Computed values

Measurements on Cu3PS4 (Pmn21) find a = 7.282, b = 6.339, c = 6.075 Å (diffraction, on the paper's own axes). When enargite-type copper thiophosphate is calculated with revPBE+D3, the lattice constant a is 7.098 Å, the lattice constant b is 6.206 Å and the lattice constant c is 5.990 Å.

In experiments on CuFeS2 (I-42d), a = 5.25 Å (chalcopyrite, 298 K). When chalcopyrite copper iron sulfide is calculated with RPBE, the lattice constant a is 5.338 Å and the lattice constant c is 10.537 Å.

Measurements on Ga2SnGeS6 (Fdd2) find a = 7.229, b = 45.366, c = 11.607 Å (298 K, diffraction, on the paper's own axes). When Ga2SnGeS6 (space group Fdd2, orthorhombic) is calculated with LDA, the lattice constant a is 7.095 Å, the lattice constant b is 44.026 Å and the lattice constant c is 11.434 Å.

As measured, Cu2ZnSiS4 (Pmn21) has a = 7.437, b = 6.4, c = 6.139 Å (single crystal, 296 K, single-crystal X-ray diffraction, on the paper's own axes). When orthorhombic copper zinc silicon sulfide is calculated with revTPSS, the lattice constant a is 7.315 Å, the lattice constant b is 6.413 Å and the lattice constant c is 6.128 Å.

In experiments on Na2MoO4 (Fd-3m), a = 9.109 Å (298 K, diffraction). We ran r2SCAN+D3 on Na2MoO4 (space group Fd-3m) and found that its lattice constant a is 9.012 Å.

In experiments on MnTe2 (Pa-3), a = 6.943 Å. When pyrite-type manganese ditelluride (space group Pa-3, cubic) is calculated with AM05, the lattice constant a is 6.356 Å.

In the lab, NbAu2 (P6/mmm) shows a = 4.63, c = 2.73 Å (diffraction). We ran HSE06 on NbAu2 (space group P6/mmm) and found that its lattice constant a is 4.659 Å and its lattice constant c is 2.723 Å.

In the lab, GdSi (Pnma) shows a = 7.973, b = 3.858, c = 5.753 Å (diffraction, on the paper's own axes). When gadolinium monosilicide (space group Pnma, orthorhombic) is calculated with r2SCANh, the lattice constant a is 7.944 Å, the lattice constant b is 3.883 Å and the lattice constant c is 5.788 Å.

In experiments on BaFeSi4O10 (P4/ncc), a = 7.52, c = 16.08 Å. When BaFeSi4O10 (space group P4/ncc, tetragonal) is calculated with rev-vdW-DF2, the lattice constant a is 7.553 Å and the lattice constant c is 16.238 Å.

Experiment gives Co3Sn2S2 (R-3m) a = 5.369 Å (rhombohedral, 300 K). We ran PBE+D3 on shandite Co3Sn2S2 and found that its lattice constant a is 5.315 Å and its lattice constant c is 12.995 Å.

In experiments on YAu2 (I4/mmm), a = 3.691, c = 8.959 Å (MoSi2 type). We ran vdW-DF-cx on YAu2 (space group I4/mmm, tetragonal) and found that its lattice constant a is 3.688 Å and its lattice constant c is 8.962 Å.

Experimentally, MgCO3 (R-3c) has a = 4.62, c = 14.99 Å (magnesite). We ran r²SCAN on magnesite (magnesium carbonate) and found that its lattice constant a is 4.641 Å and its lattice constant c is 14.977 Å.